First-principles data

Compound  Symmetry  System  expt.  Method  Remark  Calculated band-gap energy [eV]
As1 Cd2 P1 Se6  R3, no. 146  -  -  r²SCAN+D3(BJ)  -  1.5
N2 Si1 Zn1(11-20)  P3m1, no. 156  film 10.7 angstroms in thickness  -  DFT (PBEsol)  -  1.0
3R-TaS2  -  2D sheet, 3L  -  WC  -  0.0
Bi1 Li3  -  (0001) slab, ca. 8 Å thick, outermost lithium exchanged for silver  -  HSE03  -  0.0
Sc2Ta2GaAs  F222  (110) surface, 9.1 Å film  -  DFT (PBE)  -  0.0
tetragonal SiS2  I-42d  (110) surface, 12.0 Å film  -  HSE06@PBE  -  3.6
Fe4 Ni1(001)  I4/mmm, no. 139  film 14.2 angstroms in thickness  -  DFT (PBE)  -  0.0
O12 Sn3 Sr4 Zr1  P4/m, no. 83  -  -  PBE0@PBE  -  5.0
α-SnS  Pnma  sheet, 3 layers  SnS (orthorhombic monolayer, Pnma): optical gap = 1.4 eV (monolayer, UV-visible absorption)  HSE06@PBE  doubtful  1.3
Pd1 Sn1  -  (100) slab, film thickness ~9 Å  -  DFT (PBE)  -  0.0
ZnTe  P6422  (10-10) surface, 9.9 Å film  bulk ZnTe (F-43m): band gap = 2.39 eV (2 K)  DFT (PBEsol)  -  0.9
Au4 Ti1(110)  I4/m, no. 87  film 4.6 angstroms in thickness  -  DFT-LDA  -  0.0
ordered LiTa0.5Nb0.5O3  R3, no. 146  -  -  HSE06@PBE  -  5.4
Mg2 O8 Ti3(100)  C2/m, no. 12  film 14.6 angstroms in thickness  -  DFT (PBE)  -  2.6
Al1 Ga2 N1 P2  Cm, no. 8  -  -  PBE0@PBE  -  1.8
ordered Ga0.5Al0.5N(100)  Pmn2_1, no. 31  film 7.9 angstroms in thickness  -  HSE06@PBE  -  3.3